Calculations on Mg2Cd4SSe5 (P3m1) with PET-OMAD-S (machine-learned potential) yield a bulk modulus B_0 of 50 GPa.

With PET-MAD-S 1.6 (machine-learned potential), we obtain for AuCuIn8 (C222) a bulk modulus B_0 of 53 GPa.

Calculations on rock-salt SnS (Fm-3m) with DFT-r2SCAN yield a bulk modulus B_0 of 60 GPa. Experiment gives SnS (Pnma) a bulk modulus of 36.6 GPa (synchrotron powder XRD under pressure).

Calculations on InGaAl2P2N2 (Pm) with DFT-PBE yield a bulk modulus B_0 of 105 GPa.

Calculations on PtIr3Ge2Si2 (Pm) with MACE-MPA-0 (machine-learned potential) yield a bulk modulus B_0 of 196 GPa.

With PET-OMat-S+D3(BJ) (machine-learned potential), we obtain for As4P3I3 (Cm) a bulk modulus B_0 of 29 GPa.

Calculations on Ti2Cu12AlNi (Fmm2) with EAM (force field) yield a bulk modulus B_0 of 75 GPa.

Calculations on WMoSe3Te (P2/m) with MACE-MPA-0+D3(BJ) (machine-learned potential) yield a bulk modulus B_0 of 58 GPa.